Calculations on the (112̄0) lonsdaleite germanium surface (12.0 Å film, hydrogen-capped) with DFT (r2SCAN) yield an ionization potential of 4.51 eV.

With DFT (PBEsol), we obtain for the (110) zinc-blende ZnS surface (7.6 Å film) an electron affinity of 3.58 eV. When it is measured, the electron affinity is 3.8 eV ((110) face, photoemission ionisation energy minus band gap).

With DFT-LDA, we obtain for the (112̄0) BiNaTe₂ surface (space group R3m, #160) (7.9 Å film) a computed smallest direct gap of 0.873 eV.

Calculations on the (001) HfO₄W surface (space group P2₁, #4) (5.2 Å film) with PET-MAD-S 1.6 (machine-learned potential) yield a surface energy of 2.29 J/m².

Calculations on RbBiO3 (space group Pm-3m) with DFT (r2SCAN) yield a volume of 15.4 Å³ per atom.

Calculations on a neutral O vacancy (site 1 of 2) in barium peroxide (space group Pnma, #62) (24-atom cell, O-rich) with DFT (r2SCAN) yield a formation energy of 0.66 eV.

Calculations on a sheet of GeAsSe with DFT (PBEsol) yield an electron affinity of 3.78 eV.

Calculations on NbO₈TaV₂ (space group Pm, #6) with DFT (PBE) yield a density of states within about 0.4 eV of the Fermi level of 0.391 states/eV per atom, a spin polarisation near the Fermi level of 75.07 %, a largest spin moment on one atom of 1.757 μB and an energy of mixing from VNbO4 and VTaO4 in the Pmn21 structure of -3.705 meV/atom.

With DFT (PBEsol), we obtain for MgZn4S4Se (space group R3m) a formation energy of -0.90 eV per atom.

With DFT (r2SCAN), we obtain for Mg3Cd5Zn2S6Se4 (space group P1) a mean electron effective mass of 0.18 electron masses.

With DFT (PBEsol), we obtain for CHf₂Si (space group Pmn2₁, #31) a formation energy of -0.53 eV per atom.

Calculations on the (100) surface of CdBiS2Br (space group C2/m) (13.3 Å film) with DFT (PBE) yield a surface energy of 0.29 J/m².

With SevenNet-l3i5 (machine-learned potential), we obtain for a neutral Na-on-Y antisite defect (site 2 of 2) in LiNaO₄Y₂ (space group P2₁, #4) (32-atom cell, from the pure elements) a formation energy of 8.33 eV.

Calculations on a neutral S-on-C antisite defect in CGa₂S (space group Cm, #8) (under +3.6% of biaxial strain in the (10-10) plane (on the ordered crystal's own axes), 32-atom cell) with DFT (PBEsol) yield a mean outward shift of the defect site's first shell of neighbours of 0.379 Å and a largest shift of a host atom of 0.419 Å.

With DFT (PBE), we obtain for a neutral O self-interstitial in BBe₂F₂KO₃ (space group R32, #155) (36-atom cell, from the pure elements) a formation energy of 2.16 eV.

With SevenNet-0 (machine-learned potential), we obtain for the (11-20) surface of WC-type MoN (space group P-6m2) (10.1 Å film) a surface energy of 1.16 J/m².

With WC, we obtain for the (112̄0) AgCo surface (space group P6̄m2, #187) (9.3 Å film) a work function of 4.11 eV.

Calculations on C substituting for N (next to 4 Ge) in SnGe5N8 (space group R-3m) (1 in 16) with PBE+rVV10L (remark: doubtful: it includes the strain energy of another functional's geometry) yield a substitution energy of 2.73 eV.

With rSCAN, we obtain for a neutral Mo vacancy in MoSe₄Ti (space group P6̄m2, #187) (24-atom cell, from the pure elements) (remark: doubtful: it includes the strain energy of another functional's geometry) a formation energy of 5.48 eV.

With DFT-LDA, we obtain for a Mg substitutional on Li (next to 8 Li) in AuLi₃ (space group Fm3̄m, #225) (1 in 24) a density of states within about 0.4 eV of the Fermi level of 0.346 states/eV per atom.

Calculations on a sheet of NbS₄W (space group Cm, #8) (1 layer) with DFT-LDA yield a density of states within about 0.2 eV of the Fermi level of 0.445 states/eV per atom.

With DFT (PBEsol), we obtain for the (101̄0) Ga₃LiNa₂S₃Se₃ surface (space group P31m, #157) (11.1 Å film) (remark: doubtful: it includes the strain energy of another functional's geometry) a surface energy of 0.07 J/m².

With revPBE, we obtain for the (112̄0) ordered ZnS₀.₇₅Se₀.₂₅ surface (space group P3m1, #156) (5.7 Å film) (remark: doubtful: it includes the strain energy of another functional's geometry) a surface energy of 0.37 J/m².

Calculations on Al₈Co₃Cu₃Ni₂ (space group Pmm2, #25) with DFT (PBEsol) yield a density of states within about 0.4 eV of the Fermi level of 0.388 states/eV per atom, a spin polarisation near the Fermi level of 3.71 % and a largest spin moment on one atom of 0.425 μB.